GGA-PBE run on NaCoAs [P4/nmm, no. 129] finished: net magnetization = 0.18 μB per atom
r2SCAN+U+rVV10 run on MnWBr5 [C2221, no. 20] finished: formation energy per atom = -0.79 eV atom⁻¹
r2SCAN+rVV10 run on NaTlCr2Cl6 [R3] finished: maximum atomic magnetic moment μ_max = 3.52 μ_B, saturation magnetisation μ_0M_s = 0.41 T, absolute DOS spin polarization at E_F = 100 %, energy change from FM to the most stable non-FM ordering = 45.8 meV per magnetic atom
GGA-PBE run on CoScTe [F-43m, no. 216] finished: theoretical minimum direct energy gap = 1.18 eV
r²SCAN run on U2MoB6 [Pbam] finished: maximum atomic magnetic moment μ_max = 1.53 μ_B, saturation magnetisation μ_0M_s = 0.00 T, absolute DOS spin polarization at E_F = 0.0 %, energy change from FM to the most stable non-FM ordering = -55 meV per magnetic atom
r²SCAN run on La2MgSnO6 [P21/c] finished: atomic volume = 13.0 Å³/atom
GGA-PBE run on MoNiAs [Pnma, no. 62] finished: formation energy per atom = -0.16 eV atom⁻¹
HSE run on β-niobium(V) oxynitride finished: formation energy per atom = -1.84 eV atom⁻¹
r²SCAN run on ThSn [Cmcm, no. 63], non-spin-polarized finished: formation energy per atom = -0.63 eV atom⁻¹
r2SCAN+U+rVV10 run on LiV2Cl6 [P312] finished: net magnetization = 0.00 μB per atom
HSE run on RbPb2Ta3O10 [P4/mmm, no. 123] finished: theoretical minimum direct energy gap = 4.07 eV
HSE run on SmBi2O4Cl [P4/mmm, no. 123] (remark: 4f levels left out) finished: theoretical band gap = 2.26 eV
r²SCAN run on Li2MnO2 [P-3m1] finished: modulus of rigidity (G) = 59 GPa, Young modulus = 151 GPa
DD-r2SCANH with spin-orbit coupling run on NaMg2InTe4 [I-42m, no. 121] finished: theoretical band gap = 3.04 eV
r²SCAN run on filled skutterudite Fe4TlSb12 finished: net magnetization = 0.00 μB per atom
GGA-PBE run on PrSCl [P21/c, no. 14] (remark: 4f moments left out) finished: net magnetization = 0.00 μB per atom
r²SCAN run on huntite-type lanthanum ferroborate finished: atomic volume = 10.3 Å³/atom; vs observed: volume 10.09 Å³/atom (diffraction)
r²SCAN run on LaFe2AsN [Cmcm] finished: net magnetization = 0.00 μB per atom
r²SCAN run on U2O5 [P63/mmc] finished: mass density = 11.02 g/cm^3, decomposition energy (negative if stable) = 108 meV atom⁻¹, cohesive energy of the solid = 7.01 eV atom⁻¹, N(E_F) = 0.34 per eV per atom; vs observed: U2O5 (orthorhombic, Pnma): density 8.35 g/cm³ (single crystal, X-ray density, X-ray diffraction)
r²SCAN run on KInZrS4 [P21/m, no. 11] finished: mass density = 3.29 g/cm^3, decomposition energy (negative if stable) = -1 meV atom⁻¹, cohesive energy of the solid = 4.40 eV atom⁻¹
HSE run on tetragonal YOCl [P4/nmm] finished: theoretical minimum direct energy gap = 6.49 eV
r²SCAN run on RbCoPd4 [Cmmm, no. 65] finished: formation energy per atom = 0.17 eV atom⁻¹
r2SCAN+rVV10 run on K2(SO3F)(HSO4)·2H2O [Pc, no. 7] finished: formation energy per atom = -1.57 eV atom⁻¹
r2SCAN+rVV10, harmonic run on stannic fluoride [I41/amd, no. 141] finished: r2SCAN-calculated lowest optical vibrational frequency at Γ (minus sign for imaginary modes) = 94 cm⁻¹, frequency of the top phonon branch at Γ at the r2SCAN level, ignoring LO-TO splitting = 596 cm⁻¹, lowest r2SCAN vibrational frequency among modes that double the unit cell (negative for an imaginary mode) = 62 cm⁻¹, largest imaginary phonon frequency (r2SCAN, given as negative, 0 if none) = 0 cm⁻¹, maximum phonon wavenumber at the r2SCAN level = 615 cm⁻¹, average phonon frequency (r2SCAN) = 314 cm⁻¹
GGA-PBE run on V3Cr4Si2B10 [Cmmm, no. 65] finished: net magnetization = 0.00 μB per atom
r²SCAN run on BaEuO2 [R-3m, no. 166] (remark: the magnetic order is undecided) finished: maximum atomic magnetic moment μ_max = 6.56 μ_B, saturation magnetisation μ_0M_s = 1.09 T, absolute DOS spin polarization at E_F = 83 %, energy change from FM to the most stable non-FM ordering = 1 meV per magnetic atom
r²SCAN run on Cs2TlSrBr5 [Pmc21, no. 26] finished: net magnetization = 0.00 μB per atom
r²SCAN run on MnSnO3 [R3c] finished: modulus of rigidity (G) = 80 GPa, Young modulus = 209 GPa
GGA-PBE run on Na2NiO3 [C2/m, no. 12] finished: net magnetization = 0.00 μB per atom
GGA-PBE run on KLiTe [P63/mmc, no. 194] finished: mass density = 3.02 g/cm^3, decomposition energy (negative if stable) = 41 meV atom⁻¹, cohesive energy of the solid = 2.68 eV atom⁻¹
GGA-PBE run on CrV(BO3)2 [R-3, no. 148] finished: net magnetization = 0.50 μB per atom
HSE run on Ca2CuZn2P3 [P63/mmc, no. 194] finished: theoretical minimum direct energy gap = 1.30 eV